DFT results

* tetragonal Co4Pt5Cu [No. 123], under biaxial strain of +1% in the (001) plane: DFT (PBEsol) volume 13.1 Å³/atom
* tetragonal CrNi6Sn [No. 123]: PBEsol+SOC net moment 0.23 μB/atom
* GaVO4 [Cmcm]: hybrid DFT (HSE06) (remark: doubtful) mean electron mass 2.76 m_e
* CI3F3Si [C2/m], at 1.5 GPa: HSE06+D3 mean electron mass 0.99 m_e
* monoclinic C22H14N2 [No. 14], at 1 GPa: rVV10 (remark: doubtful) hole mass (harmonic mean over directions) 2.030 m_e
* C6H8B2Te4 [P-1], at 2 GPa: r2SCAN+D3(BJ) calculated band gap 1.36 eV
* monoclinic V2TaC2 [No. 15], same cell size and shape as Zr2TaC2: r2SCAN+D3(BJ)-ATM density of states within about 0.2 eV of the Fermi level 0.476 states/eV per atom, spin polarisation near the Fermi level -11.37 %, largest spin moment on one atom 1.439 μB
* triclinic Ba2Sr2SnS5 [No. 1], ordering with P1 symmetry, 56% of pairs unlike: PET-OMat-S (machine-learned potential) shear modulus (Hill average) 23.62 GPa, Young's modulus (Hill average) 58.54 GPa, highest zone-centre vibration of the computed cell 257.1 cm⁻¹, Poisson's ratio (Hill average) 0.239, longitudinal speed of sound in a polycrystal 4.137 km/s, transverse speed of sound in a polycrystal 2.422 km/s
* AgLiCdSiSe4 [I-4]: hybrid DFT (HSE06) calculated band gap 2.11 eV
* rhombohedral Cr2InTaO6 [No. 146]: HISS net moment 0.20 μB/atom
* tetragonal Sc5Co4Pb [No. 123]: DFT (PBEsol) net moment 0.04 μB/atom
* tetragonal SrCu6As2 [No. 123]: PET-OMAD-S (machine-learned potential) (remark: without LO-TO splitting) top optical phonon 249 cm-1
* antiperovskite Sc3InN [Pm-3m], at 3 GPa: DFT (r2SCAN) volume 17.3 Å³/atom; vs experimental value: Sc3InN (Pm-3m) at ambient pressure: volume = 17.60 Å³/atom (diffraction)
* C15 TaCo2 [Fd-3m]: EAM (force field) longitudinal speed of sound in a polycrystal 4.741 km/s, transverse speed of sound in a polycrystal 2.356 km/s, elastic Debye temperature 334.6 K
* tetragonal AgTlSiSe4 [No. 82]: DFT (PBEsol) volume 25.2 Å³/atom
* TaCl3Br [C2/m]: r2SCAN+D3(BJ) lattice constant a 12.18 Å, lattice constant b 6.859 Å, lattice constant c 8.215 Å, density 4.706 g/cm³, mean distance to the nearest neighbour 2.402 Å, β of the conventional cell 130.9 °